| formula | space group | system | method | result | expt. |
|---|---|---|---|---|---|
| SrNaSb | P6̄2m, #189 | - | r2SCAN | formation energy -1.03 eV per atom | - |
| FeSeI | I212121 | - | r2SCAN | formation energy -0.29 eV per atom | - |
| La₂K₃Sb₃ | Cmcm, #63 | - | r2SCAN+rVV10 | crystallographic density D_x 3.73 g/cm³; E_hull (compound itself excluded from the hull) 223 meV per atom; E_coh per atom 3.26 eV per atom | - |
| Tl₄GeS₄ | Cc, #9 | - | r2SCAN+rVV10 | volume per atom 27.3 Å3/atom | volume 27.51 Å³/atom (diffraction) |
| V₃TaB₈ | P6/mmm, #191 | - | r2SCAN | magnetic moment 0.00 Bohr magnetons per atom | - |
| CdSrGeS₄ | Ama2, #40 | - | HSE06 | calculated minimum direct band gap 3.40 eV | band gap 2.6 eV (orthorhombic) |
| LiAlSi2O6 | Ibam | temperature: 1200 | PET-MAD corrected by r2SCAN, by classical dynamics at 300 K | linear thermal expansion coefficient at 300 K from molecular dynamics with a DFT-corrected potential 9.8 ×10⁻⁶ K⁻¹ | - |
| potassium tellurite (K₂TeO₃) | P3̄, #147 | - | r2SCAN | crystallographic density D_x 3.49 g/cm³; E_hull (compound itself excluded from the hull) -104 meV per atom; E_coh per atom 3.72 eV per atom | - |
| lanthanum chromate(V) (LaCrO₄) | I4₁/amd, #141 | gap: own, wavelength: 589, thickness: 500 | r2SCAN | calculated offset of the absorption edge above E_g 1.63 eV; calculated Kane energy E_P of the lowest direct interband transition 0.00 eV; absorption coefficient at 589 nm 5.75 per μm; photovoltaic efficiency limit for an absorber thickness of 500 nm 0.5 % | - |
| Hg₃Tl₂Te₄ | C2/c, #15 | - | r2SCAN | crystallographic density D_x 8.17 g/cm³; E_hull (compound itself excluded from the hull) 7 meV per atom; E_coh per atom 1.88 eV per atom | - |
| AlScMg₂Te₅ | P3m1, #156 | - | r2SCAN+rVV10 | volume per atom 30.6 Å3/atom | - |
| Pt₂AcGe₂ | I4/mmm, #139 | - | r2SCAN | volume per atom 20.7 Å3/atom | - |